Computed values

According to DFT (r2SCAN), the (001) LaAg8Al4 surface (space group I4/mmm, tetragonal) has a work function φ of 4.06 eV.
At the DFT (r2SCAN) level, the (100) ScNi4In surface (space group F-43m, cubic) (without spin polarization) shows a work function φ of 3.60 eV.
According to DFT (r2SCAN), the (010) Th3In2C surface (space group Cmmm, orthorhombic) has a work function φ of 4.34 eV.
According to DFT (r2SCAN), the (10-13) Mn2Fe3Al4 surface (space group P-3m1, trigonal) has a work function φ of 4.64 eV.
According to DFT (r2SCAN), the (101) BaCu4As3 surface (space group P4/mmm, tetragonal) has a work function φ of 4.33 eV.
At the r²SCAN+rVV10 level, the (010) surface of GeSe (space group Cmcm) shows a work function φ of 4.76 eV. When GeSe (Pnma) is measured, the work function is 5.27 eV (photoemission).
At the DFT (r2SCAN) level, the (131) ZrIr surface (space group Cmcm, orthorhombic) shows a work function φ of 4.08 eV.
According to DFT (r2SCAN), the (211) Nb8Ru surface (space group I4/mmm, tetragonal) has a work function φ of 3.96 eV.
According to DFT (r2SCAN), the (10-10) YbHg2 surface (space group P6/mmm, hexagonal) has a work function φ of 3.92 eV.
At the DFT (r2SCAN) level, the (10-11) surface of Ta2CuGa3 (space group P63/mmc) shows a work function φ of 4.37 eV.
At the DFT (r2SCAN) level, the (10-10) Zr6FeGa2 surface (space group P-62m, hexagonal) shows a work function φ of 3.74 eV.
According to DFT (r2SCAN), the (100) surface of Zr4CN (space group I41md) has a work function φ of 3.30 eV.
According to DFT (r2SCAN), the (110) Heusler Co2MnSb surface (space group Fm-3m, cubic) has a work function φ of 4.36 eV.
According to DFT (r2SCAN), the (110) Ru3Si surface (space group P4/mmm, tetragonal) has a work function φ of 4.93 eV.
At the DFT (r2SCAN) level, the (221) CsCl-type IrAl surface shows a work function φ of 4.83 eV.
At the DFT (r2SCAN) level, the (10-12) surface of ScTiO (space group P-3m1) shows a work function φ of 3.32 eV.
According to DFT (r2SCAN), the (301) surface of Ta4Ir5 (space group I4/mmm) has a work function φ of 4.96 eV.
At the DFT (r2SCAN) level, the (0001) surface of Mn5Si3-type Zr5Si3 (space group P63/mcm) shows a work function φ of 3.24 eV.
According to DFT (r2SCAN), the (100) HoIrSi3 surface (space group I4mm, tetragonal) has a work function φ of 4.35 eV.
According to DFT (PBEsol), the (110) ZrNbN surface (space group P4/nmm, tetragonal) has a work function φ of 3.74 eV.
At the DFT (PBEsol) level, the (102) surface of Sr2NbO4 (space group I4/mmm) shows a work function φ of 2.80 eV.
According to r²SCAN+rVV10, the (310) RbHg2In4 surface (space group I4/mmm, tetragonal) has a work function φ of 3.34 eV.
At the r²SCAN+rVV10 level, the (001) Cu3HgTe2 surface (space group C2/m, monoclinic) shows a work function φ of 5.02 eV.
At the DFT (r2SCAN) level, the (10-10) Nb2Co3Ga surface (space group P63/mmc, hexagonal) shows a work function φ of 4.53 eV.
At the DFT (r2SCAN) level, the (103) surface of LaMn2Si2 (space group I4/mmm) shows a work function φ of 3.55 eV.
At the r²SCAN+rVV10 level, the (011) Hf4CO surface (space group P21/c, monoclinic) shows a work function φ of 3.58 eV.
At the DFT (r2SCAN) level, the (10-10) surface of Fe3Pt (space group P63/mmc) shows a work function φ of 4.66 eV.
According to DFT (r2SCAN), the (01-12) Sm-type Li surface has a work function φ of 3.07 eV. Experiment gives Li (Im-3m) a work function of 2.9 eV.
According to r²SCAN+rVV10, the (10-12) surface of LiSn2Te3 (space group P-3m1) has a work function φ of 4.74 eV.
According to DFT (r2SCAN), the (0001) Zr5GaSn3 surface (space group P63/mcm, hexagonal) has a work function φ of 3.49 eV.
At the r²SCAN+rVV10 level, the (111) antiperovskite La3InO surface shows a work function φ of 3.26 eV.
At the r²SCAN+rVV10 level, the (0001) SrIn2Bi2 surface (space group P63/mmc, hexagonal) shows a work function φ of 4.15 eV.